With GGA-PBEsol, we obtain for NaLiSeO₄ [No. 82] a ΔHf of -1.4 eV/atom.
With r²SCAN, we obtain for Sc₂GaP [No. 63] (remark: without LO-TO splitting) a highest optical phonon frequency at Γ of 368 1/cm.
With GGA-PBEsol, we obtain for Hg₅S₃SeTe [No. 160] an average volume per atom of 28 Å3/atom.
Calculations on BaPdSnSi2 [I4mm] with r²SCAN yield a softest optical mode frequency at q = 0 (negative if unstable) of 87.28 1/cm.
Calculations on MgCdSi₂Sb₂P₂ [No. 5] with GGA-PBEsol yield a longitudinal sound speed in the polycrystalline material of 4.752 km s⁻¹, an aggregate shear-wave velocity VS of 2.529 km s⁻¹ and a θD from the mean sound velocity of 288.4 K.
Calculations on Ta2NbN3 [Cm] with LDA yield a density of states within about 0.2 eV of the Fermi energy of 0.066 states/eV per atom.
With rSCAN, we obtain for Ga₃NAs₂ [No. 44] a density of states within about 0.2 eV of the Fermi energy of 0.020 states/eV per atom.
Calculations on SrTiPt [P4/nmm] with r²SCAN yield a computed band gap of 0.0 eV.
Calculations on Cd₃Sb₂ [No. 164] with PET-MAD-S 1.6 (machine-learned potential) yield a shear modulus (VRH average) of 8.61 GPa, an aggregate Young's modulus Y (VRH) of 24.27 GPa, a c11 of 63.81 GPa, a c12 of 44.70 GPa, a c13 of 26.60 GPa and a c33 of 79.35 GPa.
Calculations on Ni₆BiSb [No. 65] with r²SCAN yield a ρ_calc of 10.86 g/cm^3, a mean nearest-neighbour distance of 2.609 angstrom, an a-axis lattice constant of 5.326 angstrom, a unit-cell edge length b of 7.303 angstrom, a c lattice constant of 5.369 angstrom and a mean bond length at the Sb site for 12-fold coordination of 2.627 angstrom.
With r²SCAN, we obtain for Ti6Al3C2N [Cm] (-1.2% biaxial strain in the (010) plane) a density of states within about 0.4 eV of the Fermi energy of 0.417 states/eV per atom, an E(ε) − E(0) of 4.207 meV/atom and an average in-plane stress (tensile positive) of -4.340 GPa.
With r²SCAN, we obtain for silver diphosphide [No. 14] (+1% biaxial strain in the (100) plane) a softest optical mode frequency at q = 0 (negative if unstable) of 52.84 1/cm, an isotropic average of the lattice thermal conductivity tensor at 300 K of 1.205 W/mK and a mean κ_lat of the monoisotopic crystal at T = 300 K of 1.206 W/mK. When unstrained AgP2 (P21/c) is measured, the thermal conductivity is 1.2 W/(m K) (polycrystal, 295 K, less the electrons' part, lattice part of the measured thermal conductivity).
Calculations on ScInS₂ [No. 160] with GGA-PBEsol yield a c44 of 23.17 GPa, a polycrystalline Poisson's ratio ν (Hill average) of 0.264, a longitudinal sound speed in the polycrystalline material of 4.601 km s⁻¹, an aggregate shear-wave velocity VS of 2.607 km s⁻¹ and a θD from the mean sound velocity of 310.2 K.
Calculations on Ti₄WIn₃ [No. 123] with GGA-PBEsol yield a c33 of 131.2 GPa, a c44 of 83.71 GPa, a polycrystalline Poisson's ratio ν (Hill average) of 0.307, a longitudinal sound speed in the polycrystalline material of 4.772 km s⁻¹, an aggregate shear-wave velocity VS of 2.516 km s⁻¹ and a θD from the mean sound velocity of 320.4 K.
With HSE06, we obtain for NbRuP [F-43m] (remark: without LO-TO splitting) a highest optical phonon frequency at Γ of 297 1/cm.
Calculations on Mg₂Y₃Li [No. 123] with r²SCAN (remark: without LO-TO splitting) yield a highest optical phonon frequency at Γ of 313 1/cm.